{"compound": "AgBaPdSr", "space_group": "Amm2", "system": "(001) plane strained biaxially by +2%, remaining dimensions unchanged", "method": "PBEsol", "remark": "without LO-TO splitting", "highest zone-center phonon frequency [cm⁻¹]": 122}
{"compound": "CrNb6", "space_group": "C2/m", "system": "[100] axis strained by +1%, remaining dimensions unchanged", "method": "PBEsol", "remark": "without LO-TO splitting", "highest zone-center phonon frequency [cm⁻¹]": 231}
{"compound": "CoNi5", "space_group": "P4/mmm", "system": "uniaxial strain ε = +0.8% along [110]", "method": "MACE-MPA-0 (machine-learned potential)", "remark": "without LO-TO splitting", "highest zone-center phonon frequency [cm⁻¹]": 264}
{"compound": "CIn2Ni6", "space_group": "Fm-3m", "method": "HSE06", "remark": "without LO-TO splitting", "highest zone-center phonon frequency [cm⁻¹]": 613}
{"compound": "Be3Mg5S6Se2", "space_group": "P3m1", "method": "MACE-MPA-0 (machine-learned potential)", "remark": "without LO-TO splitting", "highest zone-center phonon frequency [cm⁻¹]": 596}
{"compound": "ordered Hg0.6Zn0.4Se", "space_group": "R3m", "method": "PBEsol", "remark": "without LO-TO splitting", "highest zone-center phonon frequency [cm⁻¹]": 220}
{"compound": "TiSiO4", "space_group": "P63mc", "method": "MACE-MPA-0 (machine-learned potential)", "remark": "without LO-TO splitting", "highest zone-center phonon frequency [cm⁻¹]": 1063}
{"compound": "BaSO4 (barium sulfate)", "space_group": "Cmcm", "method": "PBEsol", "remark": "without LO-TO splitting", "highest zone-center phonon frequency [cm⁻¹]": 1101, "experiment": "BaSO4 (Pnma): highest zone-centre phonon 1166 cm⁻¹ (295 K, Raman spectroscopy)"}
{"compound": "BaCa2S3", "space_group": "P-3m1", "method": "PET-OMat-S (machine-learned potential)", "remark": "without LO-TO splitting", "highest zone-center phonon frequency [cm⁻¹]": 290}
{"compound": "Si3Ti2V", "space_group": "Amm2", "method": "LDA", "remark": "without LO-TO splitting", "highest zone-center phonon frequency [cm⁻¹]": 416}
{"compound": "GeS2", "space_group": "I-42d", "method": "AM05", "remark": "without LO-TO splitting", "highest zone-center phonon frequency [cm⁻¹]": 397}
{"compound": "Ga2N2V5Zr", "space_group": "Amm2", "method": "PET-MAD-S 1.6 (machine-learned potential)", "remark": "without LO-TO splitting", "highest zone-center phonon frequency [cm⁻¹]": 588}
{"compound": "V2PdC", "space_group": "R3m", "method": "PBEsol", "remark": "without LO-TO splitting", "highest zone-center phonon frequency [cm⁻¹]": 739}
{"compound": "Al2Mn5", "space_group": "C2/m", "system": "pressurized to 6 GPa", "method": "r²SCAN", "remark": "without LO-TO splitting", "highest zone-center phonon frequency [cm⁻¹]": 440}
{"compound": "ordered Ge0.3Si0.7", "space_group": "Imm2", "system": "uniaxial strain ε = +1% along [010]", "method": "SevenNet-l3i5 (machine-learned potential)", "remark": "without LO-TO splitting", "highest zone-center phonon frequency [cm⁻¹]": 441, "experiment": "Ge0.3Si0.7 (alloy, Fd-3m): highest zone-centre phonon 499 cm⁻¹ (film, Raman)"}
{"compound": "L10 AuCu", "space_group": "P4/mmm", "method": "HSE06", "remark": "without LO-TO splitting", "highest zone-center phonon frequency [cm⁻¹]": 184}